DFT-r2SCAN predicts that MnTaC2 (space group Amm2) (lattice parameters set to MnVC2 values) has a net magnetic moment μ of 0.22 μB/atom.
DFT-PBEsol gives ZnCr2O2Se2 (space group Cm) (ferromagnetic (010) planes stacked antiferromagnetically) a net magnetic moment μ of 0.00 μB/atom.
DFT-PBE gives Co3Ni3Cd2N2 (space group Pmmm) (uniaxial strain ε = +3% along [100]) a net magnetic moment μ of 0.38 μB/atom.
LDA+U predicts that double perovskite Ba2FeMoO6 (space group Fm-3m) (uniaxial strain ε = +1.5% along [111]) has a net magnetic moment μ of 0.40 μB/atom. When unstrained Ba2FeMoO6 (Fm-3m) is measured, the saturation moment per atom is 0.372 μB (polycrystal, 10 K, SQUID magnetometry).
DFT (LDA) predicts that CrMnB8 (space group C2/m) has a net magnetic moment μ of 0.05 μB/atom.
HSE03 predicts that a free-standing 2D crystal of Mn2AsPSe6 has a net magnetic moment μ of 0.80 μB/atom.
r2SCAN+rVV10 gives Li3Fe3TeO8 (space group R-3m) (uniaxial strain ε = +1.6% along [0001]) a net magnetic moment μ of 0.87 μB/atom.
optB86b-vdW predicts that perovskite-type Mn4C ((111) in-plane biaxial strain of -1%) (remark: doubtful) has a net magnetic moment μ of 0.03 μB/atom.